{"formula": "Cu2O", "sg": "Imma", "xc": "DFT-r2SCAN", "R(450 nm) [%]": 36, "R(550 nm) [%]": 32, "R(633 nm) [%]": 29, "R(650 nm) [%]": 28}
{"formula": "RaFe2S3", "sg": "No. 38", "xc": "DFT-r2SCAN", "Fe 3d orbital occupancy per atom": 6.5, "centroid of the occupied Fe 3d PDOS (E_VBM = 0) [eV]": -2.93, "S 3p orbital occupancy per atom": 5.0, "centroid of the occupied S 3p PDOS (E_VBM = 0) [eV]": -3.18}
{"formula": "Sr2PtCu", "sg": "No. 160", "xc": "r²SCAN+rVV10", "width of the hyperbolic region [eV]": 0.00, "absorptive part ε_2 of the interband dielectric function averaged from 800 to 2500 nm": 20}
{"formula": "ScSnTe", "sg": "P4/nmm", "xc": "r²SCAN+rVV10", "Fermi-level DOS projected onto Sc 3d orbitals (per eV per Sc atom)": 0.58, "Fermi-level DOS projected onto Sn 5s orbitals (per eV per Sn atom)": 0.046, "Fermi-level DOS projected onto Sn 5p orbitals (per eV per Sn atom)": 0.46, "Fermi-level DOS projected onto Te 5s orbitals (per eV per Te atom)": 0.005, "Fermi-level DOS projected onto Te 5p orbitals (per eV per Te atom)": 0.27}
{"formula": "CsPbPdCl6", "sg": "C2", "xc": "r²SCAN+rVV10", "hull distance [meV atom⁻¹]": 121, "atomisation energy per atom [eV atom⁻¹]": 3.05, "ρ [g/cm^3]": 3.74, "E_form (SOC) [eV atom⁻¹]": -1.218}
{"formula": "BaHo2NiO5", "sg": "No. 71", "xc": "r²SCAN+U", "stiffness coefficient c11 [GPa]": 300, "stiffness coefficient c12 [GPa]": 55.6, "stiffness coefficient c13 [GPa]": 119, "stiffness coefficient c22 [GPa]": 292, "stiffness coefficient c23 [GPa]": 74.7, "stiffness coefficient c33 [GPa]": 261}
{"formula": "RbSnVCl6", "sg": "No. 149", "xc": "r²SCAN+U+rVV10", "rubidium electric field gradient (V_zz) [×10²¹ V/m²]": -1.74, "EFG asymmetry parameter η at the Rb site": 0.00, "Rb quadrupolar coupling magnitude [MHz]": 5.63, "highest nuclear quadrupole resonance frequency of rubidium [MHz]": 2.82, "tin electric field gradient (V_zz) [×10²¹ V/m²]": 3.48, "EFG asymmetry parameter η at the Sn site": 0.00}
{"formula": "V4ZnSnC2", "sg": "No. 187", "xc": "DFT-r2SCAN", "Fermi-level DOS projected onto V 3d orbitals (per eV per V atom)": 0.70, "Fermi-level DOS projected onto Zn 3d orbitals (per eV per Zn atom)": 0.014, "Fermi-level DOS projected onto Sn 5s orbitals (per eV per Sn atom)": 0.022, "Fermi-level DOS projected onto Sn 5p orbitals (per eV per Sn atom)": 0.17, "Fermi-level DOS projected onto C 2p orbitals (per eV per C atom)": 0.047}
{"formula": "ordered YCuSn0.5Ge0.5", "sg": "No. 156", "xc": "DFT-r2SCAN", "Fermi-level DOS projected onto Y 4d orbitals (per eV per Y atom)": 0.22, "Fermi-level DOS projected onto Cu 3d orbitals (per eV per Cu atom)": 0.041, "Fermi-level DOS projected onto Sn 5s orbitals (per eV per Sn atom)": 0.003, "Fermi-level DOS projected onto Sn 5p orbitals (per eV per Sn atom)": 0.073, "Fermi-level DOS projected onto Ge 4s orbitals (per eV per Ge atom)": 0.003, "Fermi-level DOS projected onto Ge 4p orbitals (per eV per Ge atom)": 0.064}
{"formula": "KYSiSe4", "sg": "No. 4", "xc": "r²SCAN+rVV10", "atomic volume [Å³ per atom]": 27.4}
{"formula": "Nd2TeO6", "sg": "No. 19", "xc": "DFT-r2SCAN", "atomic volume [Å³ per atom]": 14.5, "measured": "volume 14.28 Å³/atom (293 K, diffraction)"}
{"formula": "LiPmTe2", "sg": "R-3m", "xc": "r²SCAN+rVV10", "remark": "4f levels left out", "hull distance [meV atom⁻¹]": 0.0, "ρ [g/cm^3]": 5.68, "E_form (SOC) [eV atom⁻¹]": -1.517}
{"formula": "C18H32CdN6O8", "sg": "No. 5", "xc": "r²SCAN+rVV10 shifted to the HSE06 gap", "RI at 589 nm (32° from the c axis)": 1.57, "refractive index at 589 nm in a direction 50° from the a axis": 1.58, "n_b(589 nm)": 1.62}
{"formula": "Cs2BaOsO6", "sg": "No. 225", "xc": "DFT-r2SCAN", "stiffness coefficient c11 [GPa]": 136, "stiffness coefficient c12 [GPa]": 37.3, "stiffness coefficient c44 [GPa]": 23.8}
{"formula": "Li4AgCl6", "sg": "No. 9", "xc": "DFT-r2SCAN", "average atomic basin volume of lithium from Bader analysis [Å3]": 3.7, "average atomic basin volume of silver from Bader analysis [Å3]": 17.0, "average atomic basin volume of chlorine from Bader analysis [Å3]": 33.5}
{"formula": "L10 PdPt", "sg": "P4/mmm", "xc": "DFT-r2SCAN", "mean Pd spin moment together with the spin it induces in its surroundings [μ_B]": 0.34, "mean Pt spin moment together with the spin it induces in its surroundings [μ_B]": 0.37}
{"formula": "AgAl11O17", "sg": "No. 63", "xc": "DFT-r2SCAN", "electron mass parallel to the a-axis [m0]": 0.63, "electron effective mass along the b axis [m0]": 0.80, "electron effective mass along c [m0]": 0.83}
{"formula": "MgMnSi4O10", "sg": "P4/ncc", "xc": "r²SCAN+U", "net magnetization [μB/atom]": 0.00}
{"formula": "Mg2Zn4Ga3", "sg": "No. 2", "xc": "DFT-r2SCAN", "lightness (L*)": 90, "color coordinate a*": 0.00, "b* value": -3, "C*": 3}
{"formula": "Eu2RhIrSn4", "sg": "No. 38", "case": "recoil-free γ-ray resonance absorption by tin-119", "xc": "DFT-r2SCAN", "average isomer shift relative to CaSnO3 or SnO2 [mm/s]": 1.83}
{"formula": "YScRh2", "sg": "P4/mmm", "xc": "DFT-r2SCAN", "average QTAIM charge of Y [e]": 1.59, "average QTAIM charge of Sc [e]": 1.58, "average QTAIM charge of Rh [e]": -1.59}
{"formula": "K2Ru(NO)(NO2)2Cl3", "sg": "No. 11", "xc": "DFT-r2SCAN", "ruthenium electric field gradient (V_zz) [×10²¹ V/m²]": 3.06, "EFG asymmetry parameter η at the Ru site": 0.17, "Ru quadrupolar coupling magnitude [MHz]": 34.1, "highest nuclear quadrupole resonance frequency of ruthenium [MHz]": 10.2}
{"formula": "AgPuTeSe", "sg": "C2/m", "xc": "r²SCAN+rVV10", "hole effective mass along the b axis [m0]": 0.67, "hole effective mass along the a axis [m0]": 2.1}
{"formula": "Pu2TeF3", "sg": "No. 12", "xc": "DFT-r2SCAN", "calculated band-gap energy [eV]": 0.00}